r2SCAN+rVV10 predicts that a polar o-phase (Pca21) Hf0.5Zr0.5O2 (101) film with 8 layers of metal ions and vacuum on both sides (polar axis [001], Hf planes alternating with Zr planes, O → 2 F substitution at a coverage of 3 per 37 Å² on each surface) (remark: not checked against measurements) has a spacing between cation layers 1 and 2 (counted from the polarization's positive face) of 1.724 Å, a spacing between cation layers 2 and 3 (counted from the polarization's positive face) of 2.105 Å, a spacing between cation layers 3 and 4 (counted from the polarization's positive face) of 1.739 Å, a spacing between cation layers 4 and 5 (counted from the polarization's positive face) of 1.834 Å, a spacing between cation layers 5 and 6 (counted from the polarization's positive face) of 1.890 Å and a spacing between cation layers 6 and 7 (counted from the polarization's positive face) of 1.872 Å. LAK on r2SCAN geometries gives an In atom (bonded to 6 O; to 5 O without the defect; 3.80 Å from the defect) at an O vacancy (charge +2; the missing O was bonded to 2 In, 1 Ga and 1 Zn; nearest metals Ga at 2.3 Å, In at 2.3 Å, In at 2.5 Å, Zn at 2.7 Å and In at 3.6 Å) in amorphous 4:1:1 indium-gallium-zinc oxide (remark: such values missed their lab check, which had only other elements; a learned potential made the glass; includes a lasting rearrangement of the glass; the sign means little, as η is near 1) a quadrupole coupling C_Q of ¹¹⁵In of 136 MHz. r2SCAN+rVV10 gives (101)-oriented α-cristobalite SiO2 whose surface, originally holding 4.9 F/nm², has lost 1.8 O/nm² and gained 2 F for every O lost (1.63 nm^2 surface supercell) a highest occupied level of the slab's upper half (relative to vacuum) of -9.54 eV and a lowest unoccupied level of the slab's upper half (relative to vacuum) of -2.35 eV. r2SCAN+rVV10//rev-vdW-DF2 gives the reaction Al(EtCp)Cl2* → AlCl2* + (EtCp)* on Al/Co-terminated CoAl(110) (remark: this method puts whole depositions too far uphill; the slab's lower magnetic state isn't used) a reaction energy (each species adsorbed separately) of 0.46 eV. DFT-r2SCAN gives a Co(i) center in 4H-carborundum (N↑ − N↓ equivalent to 2 μB at q = +1 and 1 μB at q = 0, higher-lying local minimum at q = +1) (remark: one charge is never the lowest (negative U); such values missed their lab check) an emission width at 0 K (electron capture at charge +1) of 0.33 eV and an emission width at 0 K (hole capture at charge 0) of 0.30 eV. HSE06 on r2SCAN geometries predicts that an O atom (neighbours Ga at 1.85 Å (which has 4 O), Zn at 1.91 Å (3 O), Ga at 1.92 Å (3 O); 3.11 Å from the defect) at an O vacancy holding two H (charge +1; as H2; the missing O was bonded to 1 Ga and 2 Zn; nearest metals Ga at 1.8 Å, Zn at 2.6 Å, Zn at 2.8 Å, In at 3.1 Å and Ga at 3.7 Å) in amorphous InGaZnO4 of low density (4.75 g/cm³) (remark: a learned potential made the glass; the structure isn't a minimum in HSE06; this form is never the stable one in HSE06) has a net s spin on the atom (in its PAW sphere) of 0.011 electrons and a net p spin on the atom (in its PAW sphere) of 0.063 electrons. HSE06//r2SCAN+rVV10 predicts that the removal of one surface atom as SiCl2(g) on mixed H/Cl-terminated Si(111), made from the one-H-per-top-Si-atom surface by replacing 2.6 H per nm² with Cl (1.15 nm^2 surface supercell) (remark: not checked against measurements; an upper bound) has a removal energy (at the easiest site found, with any ligands taken from the surface) of 6.32 eV. DFT-r2SCAN predicts that F on Cu's site in Cu in Fm-3m (108-site supercell) has a middle principal value of the elastic dipole tensor of 0.9 eV and a highest principal value of the elastic dipole tensor of 1 eV. DD-PBE0 predicts that H interstitial in 5:1:3 (In:Ga:Zn) amorphous In-Ga-Zn oxide (168-atom cell, configuration 6) (remark: a learned potential made the glass; not checked against measurements) has a transition level below conduction band (+1/-1, between each charge's most stable site, counting only the hydride at -1) of -0.94 eV and a transition level below conduction band (+1/-1, between each charge's most stable site) of -0.60 eV. LC-ωPBE-D3(BJ)/SMD//B3LYP-D4 gives the aqueous cleavage of the Si-O bond of Si(OH)-O at a corner of the cage Si4O6, whose other corners bear H (a cluster model of SiO2) by HF (3 additional explicit water molecules, 1 M etchant, associative mechanism) (remark: this method missed its lab check) a Gibbs energy barrier at 25 °C (largest rise from the reactants or any minimum reached first) of 45.3 kJ/mol and a log10 of the Eyring rate per bond in s⁻¹ (25 °C, 1 mol/L of etchant) of 4.9. ωB97M-V//ωB97X-D3(BJ) predicts that the removal of one hydrogen atom from an isolated InHF molecule to leave InF (remark: not checked against measurements) has a bond dissociation energy at 0 K of 0.72 eV. PBE0-D3(BJ) on r2SCAN+rVV10 geometries gives one CO molecule in amorphous SiOCN with 11% H (modelled as Si40O40N18C10H14) (at one cell's bottleneck, in a ring of 8 Si, 1 C, 2 N and 5 O atoms, centred 2.18 Å from the nearest atom of the undisturbed glass, closest contact C to H 2.36 Å) (remark: not checked against measurements; the glass is a bond-switching model; for the intact gas, which may also react with the glass) a barrier to permeation (highest point of the easiest path through the glass, relative to the free gas) of 0.23 eV and a barrier to diffusion (highest point of the easiest path through the glass, relative to the lowest site) of 0.54 eV. DFT-r2SCAN gives magnesium- and tin-codoped wurtzite AlN, with 4.17% and 4.17% of cation sites occupied, respectively (zero stress, single Al44Mg2Sn2N48 SQS, homogeneous polarization switching via the nonpolar h-BN-like phase) (remark: the same calculation in r2SCAN+rVV10 missed its lab check; real films switch at far lower fields) an intrinsic coercive field from the path's steepest slope (forward) of 30.9 MV/cm and an intrinsic coercive field from the path's steepest slope (backward) of 30.8 MV/cm. r2SCAN+rVV10 gives a ferroelectric Pca2_1 Hf0.5Zr0.5O2(001) film sandwiched between Ti-terminated TiN(111) electrodes under short-circuit conditions (8 cation planes thick, ordered alloy, rock-salt TiN strained to fit the film, abrupt single-domain model, polarization counted from cubic fluorite, with 1/2 N added for each outermost cation at its top interface, polarized away from the top interface, planes counted from the interface that the polarization points away from) (remark: not checked against measurements; the film became distorted at an interface) a mean cation Bader charge in cation plane 1 of 2.51 e, a mean cation Bader charge in cation plane 2 of 2.67 e, a mean cation Bader charge in cation plane 3 of 2.67 e, a mean cation Bader charge in cation plane 4 of 2.67 e, a mean cation Bader charge in cation plane 5 of 2.67 e and a mean cation Bader charge in cation plane 6 of 2.64 e. LAK + Boltzmann transport with a constant mean free path predicts that L12 LaTl3 in Pm-3m (structure optimized with r2SCAN) (remark: the same calculation in r2SCAN missed its lab check; the mean Hall coefficient's sign depends on the scattering that is assumed) has an ordinary weak-field Hall coefficient at 295 K (negative if electron-like) of 1.27 ×10⁻¹⁰ m³/C. r2SCAN + Boltzmann transport with electron-phonon scattering gives rock-salt ScSb in Fm-3m (remark: this method missed its lab check on Hall coefficients for a constant mean free path; without dispersion, so weakly bound layers or chains may lie too far apart) an ordinary weak-field Hall coefficient at 295 K (negative if electron-like) of 4.17 ×10⁻¹⁰ m³/C and a phonon-limited Hall mobility at 295 K of 25 cm²/(V s). DFT-r2SCAN gives Cu diffusion by exchange with a vacancy in molybdenum (Mo) in Im-3m (substitutional on the Mo site, paired with V_Mo) a Bader charge of Cu (at the transition state) of -0.44 e, a magnetic moment of Cu (at the transition state) of 0.0 μB, a relaxation volume (at the transition state) of -9.6 Å³ and a shortest Cu-Mo distance (at the transition state) of 2.66 Å. r2SCAN-D4//ωB97X-D3(BJ) predicts that the gas-phase abstraction Ru(dmbd)(CO)3 + NH2 → Ru(CH3C(CH2)C(CH2)CH2)(CO)3 + NH3 (dmbd: 2,3-dimethylbutadiene) (remark: the same calculation in ωB97M-V missed its lab check on transition metals' reaction enthalpies) has a reaction enthalpy at 298 K of -62.5 kJ/mol. r2SCAN+rVV10 predicts that the reaction AsH3(g) → AsH2* + H* (dissociative adsorption) at the two atoms of one dimer (bare Si and bare Si) on adsorbate-free Si(001)-2×1 with one Sb atom on the nearest crystallographically similar top site not bonded to the site (periodic surface cell, 2.36 nm²) has a zero-point correction to the activation barrier (from the adsorbed state) of -0.08 eV, a zero-point correction to the transition-state energy (relative to the separated reactants) of -0.01 eV, a zero-point correction to the adsorption energy before reaction of 0.07 eV and a zero-point correction to the reaction energy (from the separated reactants to the product) of 0.06 eV. LAK with a full core hole on r2SCAN geometries gives an O atom (neighbours Zn at 1.85 Å (which has 4 O), In at 2.13 Å (6 O), In at 2.19 Å (6 O); 3.82 Å from the defect) at an O vacancy (charge 0; the missing O was bonded to 4 In; nearest metals In at 1.7 Å, In at 2.2 Å, In at 2.3 Å, In at 2.6 Å and Zn at 3.1 Å) in amorphous oxide of In and Zn in the atomic ratio 1:1 (smeared by 1 eV, energy axis anchored to the peak position measured for ZnO) (remark: not checked against measurements; a learned potential made the glass; includes a lasting rearrangement of the glass) a peak cross-section of the O K-edge absorption (1st of 3 peaks) of 0.87 Mb, a peak cross-section of the O K-edge absorption (2nd of 3 peaks) of 0.59 Mb and a peak cross-section of the O K-edge absorption (3rd of 3 peaks) of 0.44 Mb. RPBE//rev-vdW-DF2 predicts that the reaction SiI2* → SiI* + I* on Si-terminated NiSi2(111) (remark: no saddle, as the path falls straight to the products; a reactant or product has no intact minimum) has an energy of the proposed path's top relative to the gas-phase reactant of -1.35 eV. harmonic transition-state theory on r2SCAN+rVV10//rev-vdW-DF2 predicts that cyclo[CH2CHCHCHCH2CHCHCH]* + * → cyclo[CCHCH2CHCHCHCH2CH]* + H* over Rh(111) (remark: the same calculation in rev-vdW-DF2 missed its lab check on barriers; the slab's lower magnetic state isn't used) has a log10 of the forward rate constant in s⁻¹ (200 °C) of 8.5, a log10 of the forward rate constant in s⁻¹ (300 °C) of 9.4, a log10 of the forward rate constant in s⁻¹ (400 °C) of 9.9 and a log10 of the backward rate constant in s⁻¹ (300 °C, per site at unit coverages) of 8.4. CCSD(T)//ωB97X-D3(BJ) predicts that the gas-phase dissociative ionization e⁻ + AsOBr2 → AsBr2⁺ + O + 2 e⁻ (remark: not checked against measurements) has a thermochemical threshold energy at 0 K of 11.75 eV. DFT-r2SCAN predicts that La3Pt4Zn4 in Immm (c > b > a) has a lattice constant a of 4.138 Å, a lattice constant b of 7.513 Å and a lattice constant c of 14.450 Å. As measured, it has a = 4.157 Å (X-ray diffraction, on the paper's own axes). ωB97X-D3(BJ) gives an intermediate of the gas-phase ligand exchange CuCl + Al(C2H5)3 → Cu(C2H5) + Al(C2H5)2Cl (singlet, with both the old and the new bonds) a Cu-Cl distance (bond that the reaction breaks) of 2.22 Å, a Cu-Cl Mayer bond order (bond that the reaction breaks) of 0.63, a Al-C distance (bond that the reaction breaks) of 2.31 Å, a Al-C Mayer bond order (bond that the reaction breaks) of 0.39, a Cu-C distance (bond that the reaction forms) of 2.01 Å and a Cu-C Mayer bond order (bond that the reaction forms) of 0.70. ωB97M-V/C-PCM//B3LYP-D4 gives the aqueous cleavage of the Si-Ge bond of Si(GeH3)F2-GeH3 (a cluster model of SiGe) by F⁻ (3 further explicit waters, etchant at 1 mol/L, an alternative to the lowest path found, associative path) (remark: this method missed its lab check; rough, as a constrained structure stands in for a saddle; ωB97M-V's barriers for Ge and SiGe are far above those from measured etch rates) a Gibbs energy barrier at 25 °C (largest rise from the reactants or any minimum reached first) of 42.0 kJ/mol. ωB97M-V without VV10//ωB97X-D3(BJ) gives gaseous GaBr3(C2H4) (name: tribromo(ethylene)gallium) (remark: not checked against measurements) a mean static electronic polarizability of 17.8 Å³. harmonic transition-state theory on RPBE//rev-vdW-DF2 predicts that dissociation of adsorbed TiHBr3 into TiBr3* and H* on Al-terminated Al3Ti(110) has a log10 of the forward rate constant in s⁻¹ (200 °C) of 6.9, a log10 of the forward rate constant in s⁻¹ (300 °C) of 8.1 and a log10 of the forward rate constant in s⁻¹ (400 °C) of 8.9. harmonic transition-state theory on rev-vdW-DF2 predicts that the reaction Ir(CH2CHCH2)3* + O* → Ir(CH2CHCH2)2* + CH2CH(CH2)O* on Ir(111) (remark: this method missed its lab check on barriers; only an estimate, as no saddle converged) has a log10 of the forward rate constant in s⁻¹ (200 °C, per site at unit coverages) of 6.9, a log10 of the forward rate constant in s⁻¹ (300 °C, per site at unit coverages) of 7.8, a log10 of the forward rate constant in s⁻¹ (400 °C, per site at unit coverages) of 8.5 and a log10 of the backward rate constant in s⁻¹ (300 °C, per site at unit coverages) of -14.8. ωB97M-V/SMD//B3LYP-D4 predicts that the third transition state in the aqueous cleavage of the Si-O bond of Si(OH)3-OSiH3 (a cluster model of SiO2) by water (helped by H2SO4) (3 further explicit waters, etchant at 1 mol/L, its parts already together, associative path; at this point: Si-O breaks) has a Si-O Wiberg bond order (bond to the leaving group) of 0.25, an intrinsic atomic orbital charge on the central Si of 1.90 e and an intrinsic atomic orbital charge on the leaving O of -0.86 e. r2SCAN+rVV10 predicts that wurtzite Ga0.75Sc0.25N with 4.17% La on the cation sublattice (no applied stress, one SQS realization with cell contents Ga34Sc12La2N48) (remark: not checked against measurements) has a longitudinal sound speed along c at open circuit of 7.09 km/s. r2SCAN on r2SCAN+rVV10 geometries predicts that a surface Ru atom (bonded to H and 9 Ru, and to Si of the adsorbate; 0.1 Å above the adsorbate-free surface's top heavy atom; one of 3 alike) beside reacted SiH3(NMe2) (split into C2H6NSi (on Ru) and 3 × H (on Ru)) on Ru(0001) (clean surface) (surface coverage 0.99 nm⁻²) (remark: other products may be lower) has a Bader charge of Ru (ground state) of -0.18 e, a Bader charge of Ru (with the core hole, counting its charge) of -0.46 e and a range of the initial-state Ru 3d5/2 shifts over the like atoms (highest less lowest) of 0.09 eV.